{"compound": "TaRuN2", "space_group": "Pmm2", "method": "optPBE-vdW", "volume [Å³/atom]": 11.3}
{"compound": "Zr3Cu4Ga2", "space_group": "P-62m, no. 189", "method": "r²SCAN+D3(BJ)", "volume [Å³/atom]": 15.7}
{"compound": "PdCu4", "space_group": "I4/m, no. 87", "method": "vdW-DF-C09", "volume [Å³/atom]": 12.0, "observed": "PdCu4 (P42/m): volume = 12.44 Å³/atom (diffraction)"}
{"compound": "Sn3Ge5", "space_group": "P-4m2, no. 115", "system": "(110) in-plane biaxial strain of +1.5%", "method": "HISS", "volume [Å³/atom]": 27.2}
{"compound": "orthorhombic zinc germanium nitride", "space_group": "Pna2_1, no. 33", "method": "PET-MAD-S 1.6 (machine-learned potential)", "volume [Å³/atom]": 11.3, "observed": "volume = 11.40 Å³/atom (diffraction)"}
{"compound": "ZrTiAl6", "space_group": "P-6m2, no. 187", "method": "HSE", "volume [Å³/atom]": 16.5}
{"compound": "Rb3K2I5", "space_group": "Immm, no. 71", "method": "SevenNet-l3i5+D3(BJ) (machine-learned potential)", "volume [Å³/atom]": 45.1}
{"compound": "Cd6S4SeTe", "space_group": "P3m1, no. 156", "method": "PET-OMat-S (machine-learned potential)", "volume [Å³/atom]": 28.3}
{"compound": "MgZrCuZn", "space_group": "F-43m", "method": "PET-MAD-S 1.6 (machine-learned potential)", "volume [Å³/atom]": 16.5}
{"compound": "In2Ga2P3As", "space_group": "R3m", "method": "HSE", "volume [Å³/atom]": 23.7}
{"compound": "Mn4ZnAl", "space_group": "Cmmm, no. 65", "method": "PET-OMat-S (machine-learned potential)", "volume [Å³/atom]": 11.7}
{"compound": "TiNbAl2", "space_group": "P4/mmm, no. 123", "method": "DFT-LDA", "volume [Å³/atom]": 15.6}
{"compound": "In4AlPAs4", "space_group": "Imm2", "system": "+2% uniaxial strain along [100]", "method": "r²SCAN", "volume [Å³/atom]": 26.9}
{"compound": "SnGe5C2", "space_group": "Cmm2, no. 35", "system": "pressure: 6 GPa", "method": "r²SCAN", "remark": "doubtful: the cell's symmetry or starting geometry may have kept it from a lower structure", "volume [Å³/atom]": 17.0}
{"compound": "CaLaAgCu", "space_group": "F-43m, no. 216", "method": "DFT-LDA", "volume [Å³/atom]": 22.9}
{"compound": "Ba2TaO4", "space_group": "I4/mmm", "system": "at 2 GPa", "method": "DFT-LDA", "volume [Å³/atom]": 15.1}